First-principles data

[GGA-PBEsol] ZrSi in Fm-3m, cubic: cell volume per atom = 19 Å3/atom; vs experiment: ZrSi (Cmcm): volume = 17.49 Å³/atom (diffraction)
[GGA-PBEsol] MoZr2N3 in P-3m1, trigonal, biaxial ε∥ = -2%, (0001) plane: average DOS within approximately ±0.2 eV of the Fermi level = 0.452 states/eV per atom, E_strained − E_unstrained = 9.906 meV atom⁻¹, average in-plane stress (tensile positive) = -7.330 GPa
[GGA-PBEsol] Sb3N5 in Imm2, orthorhombic (remark: doubtful: it relaxed to a cell whose proportions differ from the given one's by over 8%): average DOS within approximately ±0.2 eV of the Fermi level = 0.171 states/eV per atom
[GGA-PBEsol] L12 Sn3La, +1.5% [001] uniaxial strain: cell volume per atom = 27 Å3/atom; vs experiment: unstrained Sn3La (Pm-3m): volume = 27.17 Å³/atom (diffraction)
[r²SCAN] TiWSi4 in Amm2, -3.6% biaxial strain in the (001) plane, other dimensions held: nearest-neighbor distance averaged over all atoms = 2.476 Å, smallest first-neighbour distance of tungsten = 2.534 Å, longest W–neighbour distance in the first coordination sphere = 2.690 Å
[PBE+D3(BJ)] Mo2S3Se in Pmn21: cell volume per atom = 18 Å3/atom
[LDA] WSeTe, sheet (remark: doubtful): electron affinity χ = 4.1 eV
[GGA-PBE] VCu2KSe4 in Ama2, orthorhombic, biaxial ε∥ = -1%, (100) plane: calculated band gap = 0.8 eV
[GGA-PBEsol] tetragonal ZrO2, +1.6% [100] uniaxial strain: ε(0) = 74; vs experiment: unstrained ZrO2 (tetragonal, P42/nmc): static permittivity = 26 (ceramic, 298 K, at 100 kHz)
[LDA] Al2RhIr in P4/mmm, tetragonal, biaxial ε∥ = +1%, (001) plane: cell volume per atom = 13 Å3/atom
[GGA-PBEsol] Sn5Ge3 in Cm, Cm order with 50% unlike pairs: formation enthalpy = 0.1 eV/atom
[LDA] WSe3 in P4/ncc, tetragonal: calculated smallest direct gap = 0.348 eV
[LDA] MnTe in P63/mmc, hexagonal, biaxial ε∥ = +1%, (11-20) plane: net spin moment = 0.0 μB per atom
[PET-OMAD-S (machine-learned potential)] Mo2W5C7 in Cm, monoclinic, +3.6% [001] uniaxial strain: cell volume per atom = 10 Å3/atom
[MACE-MPA-0+D3(BJ) (machine-learned potential)] Al4Te2SeS in P3m1, at 4 GPa: lowest optical phonon frequency at Γ (imaginary shown as negative) = 35.91 cm⁻¹
[r²SCAN] GePb5C5Sn in Cm, monoclinic (remark: doubtful: it includes the strain energy of another functional's geometry): formation enthalpy = 1.2 eV/atom